## LaAlGe2 in P-3m1
DFT (r2SCAN) results
elastic tensor component C33: 123.2 GPa
elastic tensor component C44: 47.60 GPa
νH: 0.336
longitudinal wave speed cL in a polycrystal: 4.351 km s⁻¹
vt (polycrystal): 2.161 km s⁻¹
θD from the mean sound velocity: 253.7 K

## Ti₂Ni₃ in C2/m
DFT (r2SCAN) results
unit-cell edge length a: 8.182 Å
cell parameter along the b axis: 3.579 Å
lattice constant c: 5.843 Å
theoretical density: 7.207 g/cm^3
⟨dNN⟩: 2.467 Å
average nearest-neighbor distance around Ti (CN = 12): 2.629 Å

## Mg₂Y₃Al in P3̄m1, magnesium-site gold (Au_Mg), 1 out of 12
MACE-MPA-0 (machine-learned potential) results
substitution energy E_sub: -1.38 eV

## wurtzite MgS in P6₃mc, (112̄0)-oriented surface, 18.1 Å thick layer
hybrid DFT (HSE06) results
surface energy σ: 0.59 J/m2

## ordered Mg₀.₅Zn₀.₅Se in Cm, neutral magnesium-on-zinc antisite (Mg_Zn) (site 3 of 3), calculated in a cell of 24 atoms
hybrid DFT (HSE06) results
calculated widest band gap in the vicinity of the Fermi level: 3.047 eV
calculated electronic gap between occupied and empty levels: 3.047 eV

## NbW₂S₃TeSe₂ in Cm
HSEsol results
calculated band-gap energy: 0.00 eV

## Li₃Hg₂In₃SeS₇ in P1
DFT (r2SCAN) results
ΔEf: -0.91 eV per atom

## Ca₂Pt₃NiSi₄ in P4̄m2
DFT-PBEsol results
density of states N(E) averaged over approximately EF ± 0.4 eV: 0.471 states/eV per atom

## fergusonite YNbO₄, niobium-site lutetium (Lu_Nb), 1 out of 4
DFT-PBEsol results
total magnetic moment per cell: 2 Bohr magnetons
maximum spin magnetic moment on a single atom: 0.447 Bohr magnetons

## Pd₂AgSn₂ in P3̄m1, (101̄0)-oriented surface, 7.8 Å thick layer
PET-OMat-S (machine-learned potential) results
surface energy σ: 1.00 J/m2

## Ni₈CuRhAl₁₀ in I4/mmm
DFT (r2SCAN) results
ΔEf: -0.70 eV per atom

## Ta₄NbMo₃ in Pmmm, neutral niobium-on-tantalum antisite (Nb_Ta) (next to 6 Mo, 2 Nb and 6 Ta), calculated in a cell of 32 atoms
r2SCAN+SOC results
density of states N(E) averaged over approximately EF ± 0.4 eV: 0.906 states/eV per atom

## MgHfNi in P6̄2m
AM05 results
remark: doubtful: it includes the strain energy of another functional's geometry
ΔEf: -0.14 eV per atom

## Y₂Ni₄Ga₃Si in P4̄m2, neutral yttrium monovacancy (V_Y), relative to the pure elements, supercell of 30 atoms
MACE-MPA-0 (machine-learned potential) results
remark: doubtful
E_f: 4.02 eV

## ZrBr₂I₂ in C2/c
HSE06+D3 results
average volume per atom: 39.3 A^3/atom

## ordered Mg₀.₅Zn₀.₅S in P4̄m2, sulfur-site arsenic (As_S), 1 out of 16
r2SCAN+D3(BJ) results
total magnetic moment per cell: 1 Bohr magnetons
maximum spin magnetic moment on a single atom: 0.376 Bohr magnetons

## VNi₂Al in Fm3̄m, (110)-oriented surface, 6.1 Å thick layer
mBEEF results
work function φ: 4.66 eV

## Ba2AuCuAs2 in P-6m2, (11-20) surface, 4.4 Å film
r2SCAN+D3(BJ)-ATM+SOC results
ionisation energy: 3.07 eV

## ordered In₀.₂₅Ga₀.₇₅N in P4̄m2, nitrogen-site arsenic (As_N) (next to 2 Ga and 2 In), 1 out of 16
hybrid DFT (HSE06) results
calculated widest band gap in the vicinity of the Fermi level: 0.755 eV
calculated electronic gap between occupied and empty levels: 0.755 eV
measured: In0.25Ga0.75N (alloy, P63mc): band gap 2.55 eV (film, 105 nm, 295 K, optical transmission)

## In₈Ga₄Sb₉P₃ in Fmm2
PET-OMAD-S (machine-learned potential) results
longitudinal wave speed cL in a polycrystal: 3.778 km s⁻¹
vt (polycrystal): 2.018 km s⁻¹
θD from the mean sound velocity: 216.0 K

## Hf₃Ta₂S₃Se₇ in P3m1, sulfur-site arsenic (As_S) (site 2 of 3), 1 out of 9
HSE06+D3(BJ) results
remark: doubtful: it includes the strain energy of another functional's geometry
substitution energy E_sub: 2.80 eV

## 4Hb-TaS₂, tantalum-site tellurium (Te_Ta) (site 1 of 2), 8.33% Te doping
rVV10 results
density of states N(E) averaged over approximately EF ± 0.4 eV: 0.559 states/eV per atom

## Sb4ScBi3Se6Te6 in Pm
PET-OMAD-S+D3(BJ) (machine-learned potential) results
shear modulus (VRH average): 22.91 GPa
isotropic Young's modulus in the Voigt–Reuss–Hill (VRH) scheme: 58.97 GPa
highest zone-center phonon frequency of the computed cell: 231.8 cm-1
mixing enthalpy with respect to R3m Sb₂Sc₂Se₃Te₃ and R3m Sb₂Bi₂Se₃Te₃: 15.75 meV atom⁻¹
νH: 0.287

## In₂SnTeO₈ in Cmmm, (010)-oriented surface, 3.5 Å thick layer
DFT-PBEsol results
electron affinity: 5.64 eV